{"formula": "Sr4IrAu", "sg": "P4/mmm", "xc": "LDA", "calculated energy band gap [eV]": 0.00}
{"formula": "NbBS", "sg": "R-3m", "xc": "rVV10", "elastic stiffness c33 [GPa]": 85.66, "elastic stiffness c44 [GPa]": 17.07, "Voigt-Reuss-Hill Poisson ratio ν_VRH": 0.250}
{"formula": "ScTeSe", "sg": "Cm", "xc": "SG4", "density of states N(E) averaged over approximately EF ± 0.2 eV [states/eV per atom]": 0.346}
{"formula": "MgGeS3", "sg": "R-3", "xc": "MACE-MPA-0 (machine-learned potential)", "formation enthalpy [eV/atom]": -0.59}
{"formula": "ordered Rb0.5K0.5Se0.5S0.5", "sg": "P3m1", "xc": "MACE-MPA-0 (machine-learned potential)", "elastic stiffness c44 [GPa]": 7.38, "Voigt-Reuss-Hill Poisson ratio ν_VRH": 0.271, "isotropic aggregate VP [km/s]": 3.115, "isotropic aggregate VS [km/s]": 1.746, "Debye temperature from elastic wave velocities [K]": 175.2}
{"formula": "MgZrPdZn", "sg": "F-43m", "xc": "PET-OMat-S (machine-learned potential)", "formation enthalpy [eV/atom]": -0.50}
{"formula": "CsAgCdTe2", "sg": "I-4m2", "xc": "mBEEF", "remark": "doubtful", "hole effective mass (harmonic mean over directions) [mₑ]": 0.542}
{"formula": "PtSe", "sg": "R3m", "case": "+3% biaxial (0001) strain at constant perpendicular cell length", "xc": "r2SCAN+SOC", "calculated energy band gap [eV]": 0.00}
{"formula": "lithium peroxide", "sg": "P4_2/mnm", "case": "at 12 gigapascals", "xc": "RS-DDH", "calculated minimum direct band gap [eV]": 7.824, "measured": "LiO (P63/mmc) at ambient pressure: optical gap 3.0 eV (powder, 295 K, UV/Vis diffuse reflectance)"}
{"formula": "stannite Cu2ZnGeS4", "sg": "I-42m", "xc": "r²SCAN", "ρ_calc [g/cm3]": 4.409, "avg. NN distance rNN [Å]": 2.274, "a [Å]": 5.281, "unit-cell edge length c [Å]": 10.62, "average of the 4 shortest interatomic distances from the Cu site [Å]": 2.280, "measured": "density 4.354 g/cm³ (stannite, 300 K, X-ray), a = 5.34 Å"}
{"formula": "SrBi2S4", "sg": "R-3m", "xc": "rVV10", "lowest zone-centre optic mode frequency (negative when imaginary) [1/cm]": 29.44}
{"formula": "hafnon (hafnium silicate)", "case": "+2% biaxial strain parallel to (100)", "xc": "r2SCAN+SOC", "calculated minimum direct band gap [eV]": 6.197}
{"formula": "Cu4SnPbTe6", "sg": "Cm", "xc": "N12", "formation enthalpy [eV/atom]": -0.08}
{"formula": "RhRuAl2", "sg": "Fm-3m", "case": "on the lattice of RhCoAl2", "xc": "PBEsol", "remark": "without LO-TO splitting", "highest-frequency Γ mode without LO–TO splitting [1/cm]": 384}
{"formula": "TaNb3C4", "sg": "I4/mmm", "xc": "WC", "calculated energy band gap [eV]": 0.00}
{"formula": "CsLiSe", "sg": "P-6m2", "xc": "PET-OMAD-S (machine-learned potential)", "V/N [Å³/atom]": 29.7}
{"formula": "SrMgPdGe2", "sg": "I-4m2", "xc": "PBEsol", "remark": "without LO-TO splitting", "highest-frequency Γ mode without LO–TO splitting [1/cm]": 281}
{"formula": "MgNbAl4", "sg": "F-43m", "xc": "MACE-MPA-0 (machine-learned potential)", "remark": "without LO-TO splitting", "highest-frequency Γ mode without LO–TO splitting [1/cm]": 370}
{"formula": "SrAgSn", "sg": "P6_3/mmc", "xc": "SOGGA", "formation enthalpy [eV/atom]": -0.48}
{"formula": "MoTi5C4Si2", "sg": "P3m1", "xc": "PBEsol", "density of states N(E) averaged over approximately EF ± 0.4 eV [states/eV per atom]": 0.316, "Voigt–Reuss–Hill shear modulus [GPa]": 150.3, "Hill-averaged Young's modulus [GPa]": 364.1, "elastic stiffness c11 [GPa]": 385.4, "elastic stiffness c12 [GPa]": 102.1, "elastic stiffness c13 [GPa]": 134.7}
{"formula": "ordered KBaAs0.75P0.25", "sg": "P-43m", "xc": "PBEsol", "Voigt–Reuss–Hill shear modulus [GPa]": 11.65, "Hill-averaged Young's modulus [GPa]": 30.20, "max. Γ phonon freq. (computed cell) [1/cm]": 173.4, "mixing energy relative to KBaP and KBaAs in the F-43m structure [meV per atom]": 1.072, "Voigt-Reuss-Hill Poisson ratio ν_VRH": 0.296, "isotropic aggregate VP [km/s]": 3.366}
{"formula": "calcium pyrovanadate", "sg": "P-1", "case": "uniaxial strain ∥ [010]: +3%, transverse dimensions constant", "xc": "r2SCAN+D3(BJ)", "mean high-frequency relative permittivity": 3.717, "direction-averaged n(0)": 1.928}
{"formula": "LuCoIrGe2", "sg": "I-4m2", "xc": "r²SCAN", "calculated energy band gap [eV]": 0.00}
{"formula": "Mg3STe2", "sg": "P-3m1", "case": "+1% biaxial strain parallel to (10-10)", "xc": "HSE06", "unit-cell edge length c [Å]": 9.973, "ρ_calc [g/cm3]": 4.259, "avg. NN distance rNN [Å]": 2.809, "smallest first-neighbour distance of tellurium [Å]": 2.913, "maximum distance from Te to its first-shell neighbors [Å]": 2.933, "strain along the (10-10) plane normal [%]": -0.639}